Calculated properties

formula	space group	system	functional	remark	result	measured
RuPdSi	P4/nmm, #129	-	PBEsol+DMFT	-	calculated VBM–CBM gap 0.0 eV	-
Sc2Zr2Si3GeAs4	Fmm2, #42	-	PET-MAD-S 1.6 (machine-learned potential)	doubtful: the cell and its end members may not have kept one structure	mixing energy relative to ScZrGe2As2 and ScZrSi2As2 in the P4mm structure 2.569 meV per atom	-
Mg2La2Pd	I4/mmm, #139	-	HSE06	-	atomic volume 28 Å3/atom	-
SnMoSe4	Cm, #8	-	LDA	-	minimum optical phonon frequency ω_min at the Γ point (imaginary modes negative) 58.19 cm-1	-
SrCaAuSb	F-43m	+1.5% uniaxial strain along [100], other dimensions held	r²SCAN	-	elastic strain energy 1.401 meV per atom; uniaxial stress σ (positive in tension) 1.038 GPa	-
CdInAsTe	R3m, #160	-	r²SCAN	-	E_form -0.4 eV/atom	-
IrPtGeSi	Pmc21, #26	-	r²SCAN	-	atomic volume 15 Å3/atom	-
delta-AuSn	P63/mmc	+2.4% biaxial strain in the (0001) plane	HSE06	-	atomic volume 24 Å3/atom	unstrained AuSn (P63/mmc): volume = 22.35 Å³/atom (diffraction)
B4AsP3	P63mc, #186	-	GGA-PBEsol	doubtful	static εr 10	-
RhCuAl	P-3m1, #164	-	SevenNet-0 (machine-learned potential)	without LO-TO splitting	highest-frequency Γ mode without LO–TO splitting 282 cm-1	-
IrAlO4	Cmmm, #65	-	rSCAN	-	DOS within ~0.2 eV of EF 0.401 states/eV per atom	-
Au5InSb	P4/mmm, #123	keeping the Pd5InSb lattice	HSE06	-	DOS within ~0.2 eV of EF 0.275 states/eV per atom	-
GaAl5Sb3As3	P3m1	-	GGA-PBEsol	-	B0 60 GPa	-
Ta4Nb4MnFe	Cmmm, #65	+0.8% strain applied along the [010] axis	MACE-MPA-0 (machine-learned potential)	-	elastic strain energy 0.698 meV per atom; uniaxial stress σ (positive in tension) 1.682 GPa	-
ZnN6	P21/c, #14	+1.5% biaxial strain parallel to (100)	rVV10	-	elastic strain energy 0.721 meV per atom; half-trace of the in-plane stress tensor (compression negative) 0.474 GPa	-
Heusler YPd2Sn	-	5 GPa	r²SCAN	-	cell parameter a 6.667 Å; density 9.425 g/cm³; mean nearest-neighbor separation 2.887 Å; shortest Pd–neighbor distance in the first coordination shell 2.887 Å; longest Pd bond length in the first coordination shell 2.887 Å; (V − V0)/V0 -3.735 %	YPd2Sn (MnCu2Al type, Fm-3m) at ambient pressure: a = 6.702 Å
Sc3In3Al2N8	P2/m, #10	-	GGA-PBEsol	-	minimum optical phonon frequency ω_min at the Γ point (imaginary modes negative) 119.7 cm-1; one-third of the trace of the high-frequency dielectric tensor 8.485; n_avg (long-wavelength limit, mean over directions) 2.913	-
HfTiMoZn	F-43m	-	AM05	-	DOS within ~0.2 eV of EF 0.958 states/eV per atom; average Fermi velocity 3.073 10⁵ m/s	-
La2YFe3Si6	C2/m, #12	[100], [010] shear strain component = +2.25%	r²SCAN	without LO-TO splitting	highest-frequency Γ mode without LO–TO splitting 396 cm-1	-
BaHgSe2	Amm2, #38	-1% strain applied along the [100] axis	r2SCAN+D3(BJ)+SOC	-	elastic strain energy 0.510 meV per atom; uniaxial stress σ (positive in tension) -0.525 GPa	-
ScInS2	P63/mmc, #194	-4.5% biaxial strain parallel to (0001), zero out-of-plane strain	LDA	doubtful	calculated minimum direct energy gap 1.448 eV	-
ScSeCl	P63mc	-	r2SCAN+D3(BJ)	-	atomic volume 25 Å3/atom	-
Ca2GeTe3	P-3m1, #164	-	TASK	-	me* 0.38 mₑ	-
HfCo2Cu	P4/mmm	-	GGA-PBEsol	-	calculated VBM–CBM gap 0.0 eV	-